MACE-MPA-0 (machine-learned potential) gives LiCd2GaTe4 in I-4 a lowest optical phonon at the zone centre (negative if imaginary) of 42.10 cm⁻¹.

HSE06 hybrid DFT gives AuBa2P in R3m a calculated band gap of 1.37 eV.

MACE-MPA-0 (machine-learned potential) predicts that Al3Ru4Ti in Cmcm has a volume of 13.9 Å³ per atom.

PET-MAD-S 1.6 (machine-learned potential) gives V2PdAuS4 in P312 a transverse speed of sound in a polycrystal of 2.771 km/s and an elastic Debye temperature of 362.8 K.

GGA-PBEsol predicts that YNa2AsO4 in P2/m has a median energy of the optical transitions of 6.061 eV.

SCAN gives Al5PdMn4 in P4/mmm a net magnetic moment of 0.97 μB per atom.

r2SCAN meta-GGA predicts that Ag2ReCl6 (silver hexachlororhenate) in Fm-3m has a net magnetic moment of 0.33 μB per atom.

HSE06 hybrid DFT predicts that FeZr2Si2 in C2/m ([001] axis strained uniaxially by -1.5%) has a volume of 15.7 Å³ per atom.

r2SCAN meta-GGA predicts that Cd3Pb2Se5 in Imm2 (on the lattice of Cd3Hg2Se5) has a calculated smallest direct gap of 1.403 eV.

SCAN predicts that MnPtSrGe2 in I-4m2 has a net magnetic moment of 0.70 μB per atom.

PET-MAD-S 1.6 (machine-learned potential) predicts that InSb in Pmna (+3% uniaxial strain along [001]) has a volume of 28.2 Å³ per atom. In the lab, unstrained InSb (F-43m) shows a volume of 34.12 Å³/atom (diffraction).

BLYP predicts that RbLiPbF6 in P312 has a calculated band gap of 2.86 eV.

OFR2 predicts that zinc-blende SiGe in F-43m (-1% uniaxial strain along [001]) has a mean electron effective mass of 0.27 electron masses.

r2SCAN meta-GGA predicts that IrCoSb2O8 in P-1 ((010) biaxial strain, ε = -1.5%) has a density of states within about 0.4 eV of the Fermi level of 0.388 states/eV per atom, an energy relative to the unstrained cell of 2.734 meV/atom and a mean in-plane stress, positive in tension of -2.517 GPa.

HSE06 hybrid DFT gives Mg3Al2P4 in C2/c (at 3 GPa) a longest distance from Al to its first shell of neighbours of 2.374 Å and a change in volume of -5.093 %.

optB88-vdW gives HgBr2 (mercuric bromide) in Cmc2_1 (at 4.5 GPa) a volume of 25.6 Å³ per atom. In the lab, HgBr2 (Cmc21) at ambient pressure shows a volume of 32.73 Å³/atom (diffraction).